Simulation summary

We ran MACE-MPA-0 (machine-learned potential) on NiAs-type IrSn (P63/mmc) (pressurized to 12 GPa) and found that its volume is 18.8 Å³/atom. Experimentally, IrSn (P63/mmc) at ambient pressure has a volume of 19.05 Å³/atom (diffraction).
When ordered Mg0.8Zn0.2S (R3m) is calculated with sX-LDA, the calculated smallest direct gap is 3.500 eV.
When Hf2Ir5Mn (Amm2) is calculated with PET-OMat-S (machine-learned potential), the lowest optical phonon at the zone centre (negative if imaginary) is 68.47 cm⁻¹.
When a sheet of InSiTe3 (+1.5% biaxial strain in its plane) is calculated with HSE06, the ionization potential is 5.81 eV.
We ran PBEsol on Zn2GaMg (Pmma) and found that its volume is 16.3 Å³/atom.
When LiAlSe2 (lithium aluminum diselenide) (I-42d) (keeping the LiGaSe2 lattice) is calculated with PBEsol, the mean distance to the nearest neighbour is 2.442 Å and the mean distance from the Al site to its 4 nearest neighbours is 2.404 Å.
When Li3VO4 (trilithium vanadate) (I4/mmm) (keeping the Li3NbO4 lattice) is calculated with PBEsol, the bulk modulus is 70 GPa.
We ran MS0 on zircon-type ytterbium orthoarsenate (+3% [001] uniaxial strain, lateral dimensions fixed) (remark: doubtful) and found that its hole mass (harmonic mean over directions) is 2.775 m_e.
We ran SCAN on MgSc2HfO6 (R3) and found that its volume is 11.5 Å³/atom.
We ran r2SCAN on MoCo3 (I4/mmm) and found that its formation energy is 0.14 eV/atom. Experiment gives MoCo3 (P63/mmc) a formation enthalpy of -21.2 kJ/mol (298 K, solid-electrolyte emf data).
When LiNbO3-type zinc tin trioxide (R3c) (uniaxial strain ε = +3.6% along [1-100]) is calculated with PET-OMat-S (machine-learned potential), the energy relative to the unstrained cell is 9.299 meV/atom and the uniaxial stress, positive in tension is 6.995 GPa.
When Ge3Sc2Se3Te3 (R3m) (+3.6% biaxial strain in the (0001) plane) is calculated with r2SCAN, the calculated band gap is 0.00 eV.